Computed values

Within SevenNet-0 (machine-learned potential), MgLaAg2Zn2 [P-3m1] (remark: without LO-TO splitting) is found to have a top optical phonon of 167 cm-1. Within r²SCAN, silica [P6322] (strained +2.25% in shear between [11-20] and [1-100]) (remark: without LO-TO splitting) is found to have a top optical phonon of 1270 cm-1. In the lab, unstrained SiO2 (rutile (stishovite), P42/mnm) shows a highest zone-centre phonon of 967 cm⁻¹ (Raman scattering). Ba4GeP [P4/mmm] was studied in HISS (remark: without LO-TO splitting), where its top optical phonon equals 190 cm-1. Within PBEsol, In5AlP4As2 [P3m1] ((0001) biaxial strain, ε = +0.8%) (remark: without LO-TO splitting) is found to have a top optical phonon of 418 cm-1. Within r²SCAN, HfTiMnPd [P4mm] (remark: without LO-TO splitting) is found to have a top optical phonon of 306 cm-1. Within r²SCAN, ScRhTe [F-43m] (remark: without LO-TO splitting) is found to have a top optical phonon of 226 cm-1. BaHfN2 [P4/nmm] was studied in PBEsol (remark: without LO-TO splitting), where its top optical phonon equals 706 cm-1. Within Stillinger-Weber (force field), Cd2HgZnS4 [P3m1] (remark: without LO-TO splitting) is found to have a top optical phonon of 445 cm-1. Within PET-OMat-S (machine-learned potential), C49 zirconium disilicide (at 9 gigapascals) (remark: without LO-TO splitting) is found to have a top optical phonon of 456 cm-1. Within GFN1-xTB (tight binding), InAl4P3As2 [Imm2] ((001) biaxial strain, ε = -2.4%) (remark: without LO-TO splitting) is found to have a top optical phonon of 430 cm-1. CuCd2GaSe4 [I-4] (using the CuCd2GaS4 cell parameters) was studied in PBEsol (remark: without LO-TO splitting), where its top optical phonon equals 305 cm-1. TaZrCN [Pmm2] was studied in PET-OMat-S (machine-learned potential) (remark: without LO-TO splitting), where its top optical phonon equals 721 cm-1.